Simulation summary

GGA-PBE run on monoclinic In2AlAs3 (space group #9) finished: cell volume per atom = 27.3 Å3/atom
r²SCAN run on rhombohedral MgSn7O8 (space group #160) finished: computed band gap = 0.40 eV
PBE+D3 run on trigonal Ga2NAs (space group #156), +0.5% biaxial strain in the (10-10) plane finished: density of electronic states g(E) within roughly 0.2 eV on either side of the Fermi level = 0.148 states/eV per atom, total energy per atom referenced to zero strain = 0.493 meV/atom, average in-plane stress (σxx + σyy)/2 (tensile > 0) = 0.833 GPa
PET-MAD-S 1.6 (machine-learned potential) run on cubic CuIn (space group #221) finished: cell volume per atom = 16.9 Å3/atom
GGA-PBEsol run on rhombohedral CdMnSe2 (space group #166), +1.5% uniaxial strain along [0001] finished: cell volume per atom = 21.2 Å3/atom
GGA-PBE run on rhombohedral TiBiLa2O6 (space group #146) (remark: doubtful) finished: hole eff. mass (directional harmonic avg.) = 3.094 m_e
non-SCC DFTB+LJ (tight binding) run on BN, sheet, +2.4% uniaxial strain along a shortest lattice vector finished: total energy per atom referenced to zero strain = 12.99 meV/atom, σ2D (uniaxial, tensile positive) = 6.146 N/m
r²SCAN run on Pd6AlBi (space group P4/mmm), -1.5% uniaxial strain along [001] (remark: doubtful) finished: density of electronic states g(E) within roughly 0.2 eV on either side of the Fermi level = 0.273 states/eV per atom
GGA-PBEsol run on BaTiO3 (space group Amm2), -1.2% biaxial strain in the (001) plane finished: lattice parameter a = 3.914 Å, lattice parameter b = 5.616 Å, lattice parameter c = 5.744 Å, ρ_calc = 6.135 g/cm³, avg. NN distance rNN = 2.067 Å, min. O–1NN distance = 1.867 Å; vs experiment: BaTiO3 (Amm2): a = 3.983, b = 5.675, c = 5.695 Å (diffraction, on the paper's own axes); unstrained BaTiO3 (P4mm): density = 5.9 g/cm³
GGA-PBEsol run on rhombohedral ordered FeGe0.25Si0.75 (space group #146), +3% biaxial strain in the (0001) plane, other dimensions held finished: avg. NN distance rNN = 2.310 Å, min. Ge–1NN distance = 2.315 Å, longest Ge–X distance (X = first-shell neighbor) = 2.848 Å
GGA-PBEsol run on MgPb2S3 (space group Pmn21) finished: cell volume per atom = 23.9 Å3/atom
GGA-PBEsol run on EuZrO2S (space group P4/mmm) finished: net magnetic moment μ = 1.40 μ_B/atom
DFT-LDA run on tetragonal GaAl2P3 (space group #119) finished: cell volume per atom = 20.1 Å3/atom
PBE+D3(BJ) run on monoclinic VPtTe4 (space group #10), -1% biaxial strain in the (001) plane finished: cell volume per atom = 24.5 Å3/atom
GGA-PBEsol run on trigonal ordered Cd0.5Hg0.5Se (space group #156) finished: cell volume per atom = 28.6 Å3/atom
DFT-LDA run on Si5C7 (space group Amm2) finished: density of electronic states g(E) within roughly 0.4 eV on either side of the Fermi level = 0.225 states/eV per atom